Compound  Space group  Case  measured  Method  Remark  Formation energy [eV/atom]
Y<sub>6</sub>CoBr<sub>10</sub>  P-1  -  -  PET-OMat-S (machine-learned potential)  -  -1.71
Sb<sub>6</sub>SeS<sub>5</sub>  P1  -  -  rev-vdW-DF2  -  -0.20
HfZr<sub>2</sub>Se<sub>3</sub>Te<sub>3</sub>  Cm  sheet, 1 monolayer  -  LDA  doubtful: it includes the strain energy of another functional's geometry  -1.05
FeB-type titanium monosilicide  Pnma  -  formation enthalpy = -145 kJ/mol (direct reaction calorimetry)  GGA-PBEsol  -  -0.86
TaWN  P31m  -  -  GGA-PBEsol  -  -0.62
Te<sub>2</sub>O<sub>3</sub>ClF  P1  -  -  rev-vdW-DF2  -  -1.27
Zn<sub>3</sub>Ta<sub>2</sub>O<sub>8</sub>  C2/c  -  -  WC  doubtful: it includes the strain energy of another functional's geometry  -2.41
NbW<sub>2</sub>Mo<sub>8</sub>  C2/m  -  -  HSE  doubtful: it includes the strain energy of another functional's geometry  -0.04
TaNb2VC2  P3m1  -  -  r2SCAN+SOC  doubtful: it includes the strain energy of another functional's geometry  -0.60
Hf<sub>2</sub>SnS<sub>6</sub>  P-31m  sheet, 1 monolayer  -  LDA  doubtful: it includes the strain energy of another functional's geometry  -1.20
TaNb<sub>2</sub>Ag<sub>6</sub>  R-3m  -  -  SOGGA  -  0.21
YZr<sub>4</sub>Ru<sub>5</sub>  P4/mmm  -  -  r2SCAN+SOC  doubtful: it includes the strain energy of another functional's geometry  -0.67
HfNbSnS<sub>6</sub>  P312  -  -  rev-vdW-DF2  -  -1.07
Na<sub>6</sub>AsBi  P-6m2  -  -  PET-MAD-S 1.6 (machine-learned potential)  -  -0.52
Cd<sub>2</sub>Hg<sub>2</sub>ZnSe<sub>5</sub>  I-4m2  -  -  GGA-PBEsol  -  -0.43
BaRhIrSn2  P4/nmm  -  -  vdW-DF-cx  doubtful: it includes the strain energy of another functional's geometry  -0.51